1. B3 AlAs: revPBE+D3 elastic constant C33 111 GPa, elastic constant C44 54.0 GPa, elastic constant C66 54.0 GPa [expt.: C44 59.5 GPa (zinc blende, 300 K)]
2. tetragonal FeTe [P4/nmm]: LDA (remark: in its own antiferromagnetic order) magnetic moment 0.00 μB/atom
3. CuCrO2 [R-3m]: r2SCAN0 (remark: without LO-TO splitting) highest zone-center phonon 742 cm-1 [expt.: highest zone-centre phonon 703 cm⁻¹ (3-layer polytype, powder, Raman)]
4. hexagonal CrH: optB88-vdW volume 6.7 Å³/atom
5. LaIr2 [Fd-3m]: revPBE+D3 lattice constant a 7.628 Å [expt.: a = 7.688 Å (C15 Cu2Mg type)]
6. xenotime YPO4 [I41/amd], on the r2SCAN structure: QSGW with the vertex theoretical least direct gap 10.07 eV [expt.: optical gap 8.55 eV (powder, 7 K, exciton peak in VUV luminescence excitation spectrum)]
7. CdI2-type CoBr2: MS2 isotropic shear modulus 7.57 GPa, isotropic Young's modulus 19.3 GPa, isotropic Poisson's ratio 0.273, elastic constant C11 63.9 GPa, elastic constant C12 21.7 GPa, elastic constant C13 4.6 GPa
8. CdI2-type PdTe2, on the r2SCAN+rVV10 structure: TASK theoretical band gap 0.00 eV [expt.: band gap 0 eV (a metal, no gap)]
9. Bi2Mo3O12 [P21/c], on the r2SCAN structure: PBE0 theoretical band gap 4.40 eV [expt.: band gap 2.88 eV]
10. CsBa2SnS4Cl [P2_1/c, monoclinic]: vdW-DF-cx formation energy -1.69 eV/atom
11. tetragonal SrMoO4: revPBE lattice constant a 5.525 Å, lattice constant c 12.405 Å [expt.: a = 5.395, c = 12.026 Å (diffraction)]
12. L12 ZrRh3 [Pm-3m, cubic]: HSE06+D3 isotropic shear modulus 153 GPa, isotropic Young's modulus 385 GPa, isotropic Poisson's ratio 0.259, elastic constant C11 416 GPa, elastic constant C12 192 GPa, elastic constant C13 192 GPa
13. Li3NiCoMnO6 [C2, monoclinic]: HSE06 lattice constant a 4.943 Å, lattice constant b 8.543 Å, lattice constant c 5.011 Å, cell angle β 109.35 degrees
14. CePt [Cmcm, orthorhombic]: r2SCAN+D4 volume 23.8 Å³/atom [expt.: volume 23.78 Å³/atom (diffraction)]
15. double perovskite Ba2ZnWO6: BLYP lattice constant a 8.304 Å [expt.: a = 8.118 Å (diffraction)]
16. EuPO4 [P21/c]: r2SCAN+D4 volume 11.8 Å³/atom [expt.: volume 11.73 Å³/atom (diffraction)]